Simulation summary

AuCsS (Cmcm, #63) / G₀W₀@HSE06 / smallest direct quasiparticle gap from G0W0 on top of HSE06: 3.92 eV / G0W0 offset of the lowest direct gap above the band gap (HSE06 starting point): 0.26 eV
Sr2C2S (P4/nmm, #129), start: HSE06 / G₀W₀@HSE06 / smallest direct quasiparticle gap from G0W0 on top of HSE06: 4.89 eV / G0W0 offset of the lowest direct gap above the band gap (HSE06 starting point): 0.73 eV
rock-salt SrO (Fm-3m), start: HSE06 / G₀W₀@HSE06 / smallest direct quasiparticle gap from G0W0 on top of HSE06: 6.18 eV / G0W0 offset of the lowest direct gap above the band gap (HSE06 starting point): 0.12 eV; vs lab value: smallest direct gap = 5.79 eV (NaCl structure, 2 K, at X)
CsKH2 (I41/amd), start: HSE06 / G₀W₀@HSE06 / smallest direct quasiparticle gap from G0W0 on top of HSE06: 5.47 eV / G0W0 offset of the lowest direct gap above the band gap (HSE06 starting point): 0.02 eV
BiKClF7 (C2/m, #12), start: HSE06 / G₀W₀@HSE06 / smallest direct quasiparticle gap from G0W0 on top of HSE06: 6.80 eV / G0W0 offset of the lowest direct gap above the band gap (HSE06 starting point): 0.00 eV
LiNaS (P4/nmm, #129) / G₀W₀@HSE06 / smallest direct quasiparticle gap from G0W0 on top of HSE06: 5.48 eV / G0W0 offset of the lowest direct gap above the band gap (HSE06 starting point): 0.00 eV
AgCs3S2 (R-3c, #167) / G₀W₀@HSE06 / smallest direct quasiparticle gap from G0W0 on top of HSE06: 4.13 eV / G0W0 offset of the lowest direct gap above the band gap (HSE06 starting point): 0.00 eV
Bi2BaO6 (P-31m, #162) / G₀W₀@HSE06 / smallest direct quasiparticle gap from G0W0 on top of HSE06: 3.68 eV / G0W0 offset of the lowest direct gap above the band gap (HSE06 starting point): 0.04 eV; vs lab value: band gap = 2.6 eV (powder, 295 K, diffuse reflectance)
matlockite-type BiOCl / G₀W₀@HSE06 / smallest direct quasiparticle gap from G0W0 on top of HSE06: 4.73 eV / G0W0 offset of the lowest direct gap above the band gap (HSE06 starting point): 0.46 eV; vs lab value: smallest direct gap = 3.5 eV (298 K, optical absorption)
PaCI (P4/nmm, #129), start: HSE06 / G₀W₀@HSE06 / smallest direct quasiparticle gap from G0W0 on top of HSE06: 2.26 eV / G0W0 offset of the lowest direct gap above the band gap (HSE06 starting point): 0.43 eV
SnNH (P213, #198), start: HSE06 / G₀W₀@HSE06 / smallest direct quasiparticle gap from G0W0 on top of HSE06: 2.70 eV / G0W0 offset of the lowest direct gap above the band gap (HSE06 starting point): 0.00 eV
Ba4Se4H2F4 (I4/mmm, #139) / G₀W₀@HSE06 / smallest direct quasiparticle gap from G0W0 on top of HSE06: 4.00 eV / G0W0 offset of the lowest direct gap above the band gap (HSE06 starting point): 0.00 eV
RhVO4 (Cmm2), start: HSE06 / G₀W₀@HSE06 / smallest direct quasiparticle gap from G0W0 on top of HSE06: 1.08 eV
PbCs2F6 (P-3m1, #164) / G₀W₀@HSE06 / smallest direct quasiparticle gap from G0W0 on top of HSE06: 8.04 eV / G0W0 offset of the lowest direct gap above the band gap (HSE06 starting point): 0.00 eV
Ta4O7Cl5 (Pmmm, #47), start: HSE06 / G₀W₀@HSE06 / smallest direct quasiparticle gap from G0W0 on top of HSE06: 2.97 eV / G0W0 offset of the lowest direct gap above the band gap (HSE06 starting point): 0.09 eV
CsCH3 (P63mc), start: HSE06 / G₀W₀@HSE06 / smallest direct quasiparticle gap from G0W0 on top of HSE06: 4.63 eV / G0W0 offset of the lowest direct gap above the band gap (HSE06 starting point): 0.08 eV
Ru2TaIn (Fm-3m), start: HSE06 / G₀W₀@HSE06 / smallest direct quasiparticle gap from G0W0 on top of HSE06: 0.31 eV / G0W0 offset of the lowest direct gap above the band gap (HSE06 starting point): 0.24 eV
Sr2BN5 (P-6m2, #187), start: HSE06 / G₀W₀@HSE06 / smallest direct quasiparticle gap from G0W0 on top of HSE06: 4.86 eV / G0W0 offset of the lowest direct gap above the band gap (HSE06 starting point): 0.34 eV
Li3Y2P3 (R-3m), start: HSE06 / G₀W₀@HSE06 / smallest direct quasiparticle gap from G0W0 on top of HSE06: 1.70 eV / G0W0 offset of the lowest direct gap above the band gap (HSE06 starting point): 1.07 eV
VK2AsO5 (Pma2, #28) / G₀W₀@HSE06 / smallest direct quasiparticle gap from G0W0 on top of HSE06: 3.49 eV / G0W0 offset of the lowest direct gap above the band gap (HSE06 starting point): 0.00 eV